{"compound": "TiV2C", "space_group": "Cmcm", "method": "PBEsol", "heat of formation [eV/atom]": -0.44}
{"compound": "CeCuOS", "space_group": "P4/nmm", "method": "r²SCAN", "volume [Å3/atom]": 16.3, "experimental value": "volume 16.06 Å³/atom (diffraction)"}
{"compound": "AlAs", "space_group": "P4_2/mnm", "system": "under uniaxial strain of -2.4% in the [110] direction", "method": "LDA", "calculated lowest direct bandgap [eV]": 1.204, "experimental value": "unstrained AlAs (F-43m): smallest direct gap 2.9 eV (300 K)"}
{"compound": "In2SiBi2", "space_group": "C2/m", "method": "LDA", "calculated energy gap [eV]": 0.00}